Simulation summary

As measured, In5P2As3 (alloy, F-43m) has a band gap of 0.79 eV (film, 77 K, photoluminescence). When In5P2As3 in R3m is calculated with DFT-r2SCAN, the theoretical band-gap energy is 0.38 eV. When CuAsN2 in I-42d (on the lattice of CuPN2) is calculated with DFT-HSE06, the theoretical band-gap energy is 2.54 eV. When Mg₃La₂Ag in No. 25 is calculated with rSCAN, the theoretical band-gap energy is 0.00 eV. When InGa₃Te₃Se in No. 156 (+1.5% (0001) biaxial strain, out-of-plane dimension fixed) is calculated with HSE06+D3, the theoretical band-gap energy is 1.04 eV.